Ni$_3$Ag$_4$ (space group I4/mmm) was studied in MACE-MPA-0 (machine-learned potential), where its incompressibility equals 108 GPa.

indium (In) (space group I4/mmm) was studied in PBE+D3, where its incompressibility equals 39 GPa. As measured, it has a bulk modulus of 41.1 GPa (tetragonal, 298 K).

Within r²SCAN, B2 LuIr (space group Pm$\bar{3}$m) is found to have an incompressibility of 164 GPa.

Cd4ZnO5 (space group I4/m) was studied in MACE-MPA-0 (machine-learned potential), where its incompressibility equals 129 GPa.

Al$_3$PAs$_2$ (space group I$\bar{4}$m2) (on the lattice of Ga3PAs2) was studied in LDA, where its incompressibility equals 82 GPa.

Within PET-OMat-S (machine-learned potential), NiAg$_2$Cu$_4$ (space group I4mm) is found to have an incompressibility of 126 GPa.

B20 NiSi (space group P213) was studied in PBE, where its incompressibility equals 180 GPa. Experimentally, it has a bulk modulus of 161 GPa (powder, diamond anvil cell XRD at room temperature).